Calculated properties

PBEsol predicts that PbGe<sub>5</sub>Se<sub>6</sub> (space group No. 189) has a theoretical bandgap energy of 0.00 eV.
HSE06 predicts that a (11-20)-oriented PdSrAs surface (space group No. 194) (8.5 Å film) has a theoretical bandgap energy of 0.00 eV.
rVV10 gives a sheet of Bi2Se2Te (space group R3m) (1 layer) a theoretical bandgap energy of 0.86 eV. In experiments on bulk Bi2Se2Te (alloy, R-3m), the band gap is 0.25 eV (ARPES at 10-80 K).
HISS gives a (100)-oriented ordered Cd<sub>0.5</sub>Hg<sub>0.5</sub>S surface (space group No. 115) (10.4 Å film) a theoretical bandgap energy of 2.18 eV.
HSE06 gives a (001)-oriented In<sub>6</sub>Ti<sub>5</sub> surface (space group No. 71) (19.8 Å film) a theoretical bandgap energy of 0.00 eV.
HSE06 predicts that a (001)-oriented NiCoFe surface (space group No. 62) (3.7 Å film) has a theoretical bandgap energy of 0.00 eV.
PBEsol gives the (101) surface of Ta4GeSi (space group P4/mcc) (3.9 Å film) a theoretical bandgap energy of 0.00 eV.
HSE06 predicts that a (11-20)-oriented Ni<sub>4</sub>MgP<sub>2</sub> surface (space group No. 166) (5.6 Å film) has a theoretical bandgap energy of 0.00 eV.